Simulation summary

Crystal, Symmetry, Case, Method, Remark, Result, experiment
triclinic bismuth niobate, -, "Fe-on-Bi substitution (Fe_{Bi}) (7-fold site), 1 in 4", revM11, -, calculated widest gap near the Fermi level 8.813 eV; calculated gap between filled and empty levels 8.813 eV; net spin moment of the cell 5 μB; largest spin moment on one atom 4.233 μB, "undoped BiNbO4 (P-1): band gap = 3.36 eV (powder, diffuse reflectance)"
tetragonal Ba2IrO4, P4/mmm, "N-on-O substitution (N_{O}), 1 in 16", HSE06, not the ground state, calculated widest gap near the Fermi level 1.801 eV; calculated gap between filled and empty levels 1.801 eV; net spin moment of the cell 9 μB; largest spin moment on one atom 1.415 μB, "Ba2IrO4 (I4/mmm): band gap = 0.11 eV (film, 295 K, optical absorption edge)"
MgHg2Zn2Te5, R3m, -, HSE06, -, calculated widest gap near the Fermi level 1.050 eV; calculated gap between filled and empty levels 1.050 eV, -
monoclinic GaAl7P3As5, Pm, "neutral As vacancy defect (Vac_{As}) (site 4 of 5), 32-atom cell", HSE06, -, calculated widest gap near the Fermi level 0.965 eV; calculated gap between filled and empty levels 0.387 eV; largest spin moment on one atom 0.099 μB, -
WSTe, -, "neutral S antisite on the W site (S_{W}) (6-fold site) in a sheet, 36-atom cell", HISS+SOC, -, calculated widest gap near the Fermi level 0.880 eV; calculated gap between filled and empty levels 0.880 eV, -
rhombohedral CoSi63, R3, -, HSE06, doubtful, calculated widest gap near the Fermi level 0.275 eV; calculated gap between filled and empty levels 0.000 eV, -
fergusonite LuNbO4, C2/c, "Au substituting for Nb, 1 in 4", r²SCAN+rVV10, -, calculated widest gap near the Fermi level 1.792 eV; calculated gap between filled and empty levels 1.792 eV, -
orthorhombic MgCdZn2Te4, Amm2, -, AM05, -, calculated widest gap near the Fermi level 1.125 eV; calculated gap between filled and empty levels 1.125 eV, -
Ba6ZrS8, Fm-3m, "P substituting for S (5-fold site), 1 in 16", HSE06, -, calculated widest gap near the Fermi level 1.791 eV; calculated gap between filled and empty levels 0.000 eV; net spin moment of the cell 1 μB; largest spin moment on one atom 0.537 μB, -
CdHg3Se4, Pmn21, "Te substituting for Se (site 1 of 3), 1 in 16", HSE06, -, calculated widest gap near the Fermi level 0.236 eV; calculated gap between filled and empty levels 0.236 eV, -
hexagonal NaLa2C3O9F, P-6m2, "Si-on-C substitution (Si_{C}) (site 1 of 2), 1 in 9", DSH, -, calculated widest gap near the Fermi level 8.488 eV; calculated gap between filled and empty levels 8.488 eV, -
tetragonal KAuTe2, P4/mbm, "As-on-Te substitution (As_{Te}), 1 in 16", DD-RSH-CAM, -, calculated widest gap near the Fermi level 0.729 eV; calculated gap between filled and empty levels 0.729 eV; net spin moment of the cell 1 μB; largest spin moment on one atom 0.394 μB, -